4H-CdBr₂, atomically thin sheet, 2L; mTASK; E_vac − E_CBM 2.59 eV
(112̄0) BiHgCsF₆ surface [P312, No. 149], film 6.2 angstroms in thickness; LDA; E_vac − E_CBM 2.87 eV
(001) ZrCu₄S₄ surface [I4̄2m, No. 121], film 16.0 angstroms in thickness; r2SCAN; E_vac − E_CBM 4.52 eV
(100) AgRbO₂ surface [Cmcm, No. 63], film 4.6 angstroms in thickness; HISS; E_vac − E_CBM 1.48 eV
(112̄0) ZnBeTe₂ surface [P3m1, No. 156], film 8.2 angstroms in thickness; PBEsol+D3(BJ); E_vac − E_CBM 3.33 eV
BSe [Fmm2, No. 42], atomically thin sheet, 4L; HISS; E_vac − E_CBM 2.70 eV
(112̄0) AuCaSb surface [P6₃mc, No. 186], film 4.6 angstroms in thickness; rVV10; E_vac − E_CBM 3.63 eV
epsilon-InSe [P-6m2], sheet, 1 layer; LDA; E_vac − E_CBM 4.63 eV; vs lab value: InSe (layered, R3m): electron affinity 4.45 eV (few layers)
BaSi₂, (010) slab, film thickness ~8 Å; r2SCAN; E_vac − E_CBM 3.49 eV
(010) PdAg₂F₄ surface [P2₁/c, No. 14], film 4.4 angstroms in thickness; LDA; E_vac − E_CBM 5.65 eV
(110) NbScO₄ surface [C2/m, No. 12], film 3.7 angstroms in thickness; r2SCAN; E_vac − E_CBM 2.93 eV
(010) SrTeF₆ surface [C2/m, No. 12], film 9.5 angstroms in thickness; mBEEF; E_vac − E_CBM 3.32 eV